Computed values

| compound | symmetry | system | method | remark | result | measured |
|---|---|---|---|---|---|---|
| PaCo3 | P63/mmc | - | DFT (r2SCAN) | - | G 71 GPa; E 186 GPa | - |
| BiRbS₂ | #166 | - | hybrid DFT (HSE06) | - | computed direct band gap 2.45 eV; computed energy gap including spin-orbit interaction 1.49 eV | band gap = 1.36 eV (300 K, thermal gap) |
| AlTaN2 | P63/mmc | - | DFT (r2SCAN) | - | calculated density 10.40 g/cc; E_compound − E_competing phases 114 meV/atom; atomization energy per atom 6.66 eV per atom | - |
| Sn₄Ta₄Ti₅C₆ | #156 | (0001) surface plane | DFT (PBEsol) | - | surface formation energy 0.29 J/m^2 | - |
| AlLiKRbAs₂ | #64 | - | HSE06+D3 | - | net spin moment 0.00 μB/atom | - |
| ScCsO₂ | #15 | - | hybrid DFT (HSE06) | - | computed direct band gap 4.77 eV | - |
| TaSrRb₂O₃N | #7 | - | an estimate of Ce³⁺'s light (r2SCAN+U ΔSCF and a learned potential's force constants) | - | estimated ΔE_Stokes(Ce³⁺) 0.29 eV; estimated PL linewidth of each Ce(III) doublet component at T = 300 K 225 meV | - |
| Pd₃Th₃Sb₄ | #220 | - | DFT (r2SCAN) | - | calculated density 10.24 g/cc; E_compound − E_competing phases -178 meV/atom; atomization energy per atom 5.17 eV per atom | - |
| GeSi₄As | #88 | - | r2SCAN+D4 | - | calculated density 3.44 g/cc; E_compound − E_competing phases 31 meV/atom | - |
| ordered MgSe₀.₅S₀.₅ | #26 | - | DFT (r2SCAN) | - | ΔHf -1.56 eV per atom | - |
| Al₂GaHf | #123 | (111) surface plane | DFT (r2SCAN) | - | surface formation energy 0.88 J/m^2 | - |
| B₅AsP₄ | #82 | (120) surface plane | r2SCAN+rVV10 | - | surface formation energy 2.20 J/m^2 | - |
| Al₂Mn | #15 | - | DFT (r2SCAN) | - | rms Fermi velocity 3.82 10⁵ m/s; Drude plasma frequency for E ∥ a 3.03 eV; unscreened plasma frequency along b 2.28 eV; plasma frequency along the c axis 3.21 eV | - |
| Zn2GeO4 | R-3 | interstitial Cu | DFT (r2SCAN) | may include the filling of a band | interstitial copper binding energy -2.57 eV | - |
| ThCuCsSe₂S | #63 | - | hybrid DFT (HSE06) | - | computed band gap Eg 2.69 eV | - |
| Zn2Al | I4/mmm | (109) surface, slab: large | BEEF-vdW, on RPBE's structures | relaxed again to a volume 9% larger than its try's | E_ads(Cl) from BEEF-vdW -1.32 eV; E_ads of OH (BEEF-vdW) -0.92 eV; ΔΔE_ads(Cl − OH) from DFT with BEEF-vdW -0.39 eV | - |
| CaNd2Pt2 | R-3 | interstitial H | DFT (r2SCAN) | 4f moments left out | interstitial hydrogen binding energy 0.83 eV; change in cell volume induced by one extra hydrogen atom -4.6 Å3; change in total magnetization of the cell upon insertion of one H atom 0.00 Bohr magnetons | - |
| Cd₂Ti₃B₄ | #164 | - | DFT (r2SCAN) | - | net spin moment 0.00 μB/atom | - |
| HfSc₈B₁₂N₂F | #164 | - | DFT (PBEsol) | - | B0 186 GPa | - |
| GaMo₂N | #194 | - | DFT (PBEsol) | - | net spin moment 0.00 μB/atom | - |
| pyrochlore Ti₂Lu₂O₇ | #227 | - | DFT (r2SCAN) | - | G 112 GPa; E 284 GPa | - |
| Cs4Li3TaAs4 | I-42m | - | r2SCAN+rVV10 | - | mean atomic volume 29.1 Å³/atom | - |
| GaAl2P3 | Cc | - | hybrid DFT (HSE06) | - | computed direct band gap 2.63 eV | - |
| Nb₇SeS | #12 | - | DFT (r2SCAN) | - | calculated density 7.68 g/cc; E_compound − E_competing phases 21 meV/atom; atomization energy per atom 6.07 eV per atom; electronic density of states at the Fermi level N(EF) 0.70 per eV per atom | - |
| hexagonal Y₂O₃ | #164 | - | DFT (r2SCAN) | - | net spin moment 0.00 μB/atom | - |
| CuBeAlO4 | Pnma | - | r2SCAN+U | - | ΔHf -2.26 eV per atom | - |
| Sn₂Ga₄Cu₃Ni₈Ge₂ | #6 | - | DFT (r2SCAN) | - | calculated density 8.38 g/cc; E_compound − E_competing phases 49 meV/atom; atomization energy per atom 4.15 eV per atom; electronic density of states at the Fermi level N(EF) 0.45 per eV per atom | - |
| Al₂MgAs₂Te | #36 | - | a search for surface states (r2SCAN) | - | computed total extent of surface states into the band gap 0.27 eV; computed band gap narrowing due to occupied surface states 0.00 eV; computed energy depth to which empty surface states extend into the bandgap 0.27 eV | - |
| GaTa₃₂Se₇ | #99 | - | r2SCAN+rVV10 | - | calculated density 14.61 g/cc; E_compound − E_competing phases 33 meV/atom; atomization energy per atom 7.50 eV per atom; electronic density of states at the Fermi level N(EF) 0.66 per eV per atom | - |
| Rh₃YO₆ | #19 | (011) surface plane | DFT (r2SCAN) | may be polar | surface formation energy 1.87 J/m^2 | - |
| Tl₂Hf₅B₈ | #166 | - | DFT (r2SCAN) | - | computed band gap Eg 0.00 eV | - |
| LiBiO3 | R-3 | - | DFT (r2SCAN) | - | calculated density 7.05 g/cc; E_compound − E_competing phases 47 meV/atom; atomization energy per atom 3.77 eV per atom | - |